DFT results

orthorhombic Cu2CdSiS4 [Pmn21, No. 31], ε = +1.5% along [010], all other strain components zero
functional: HSE06
computed band gap: 2.31 eV
experiment: unstrained Cu2CdSiS4 (Pmn21): band gap 2.52 eV (powder, UV/Vis/NIR diffuse reflectance)

tetragonal AuBiOSe [P4/nmm, No. 129]
functional: rVV10
remark: without LO-TO splitting
highest zone-center phonon: 385 cm-1

spinel Ni2GeO4, (001)-plane biaxial strain: -2%
functional: PBEsol
volume: 9.7 Å³/atom

monoclinic PbSi7 [Cm, No. 8]
functional: PBEsol
lowest optical phonon at the zone centre (negative if imaginary): 41.49 cm⁻¹

Ge2AlGa3O8 [P1]
functional: r2SCAN
highest zone-centre vibration of the computed cell: 961.6 cm⁻¹
energy of mixing from GeGa2O4 and GeAl2O4 in the Ama2 structure: 1.648 meV/atom

tetragonal IrNiCu2 [P4mm, No. 99]
functional: PET-OMat-S (machine-learned potential)
elastic constant C44: 109.7 GPa
Poisson's ratio (Hill average): 0.314
longitudinal speed of sound in a polycrystal: 4.806 km/s
transverse speed of sound in a polycrystal: 2.504 km/s
elastic Debye temperature: 360.9 K

monoclinic LaBiInS4Cl [Cm, No. 8]
functional: PBEsol
remark: doubtful
hole mass (harmonic mean over directions): 0.880 m_e

tetragonal RuPt2CuAl2 [P-4m2, No. 115]
functional: mBEEF
volume: 16.3 Å³/atom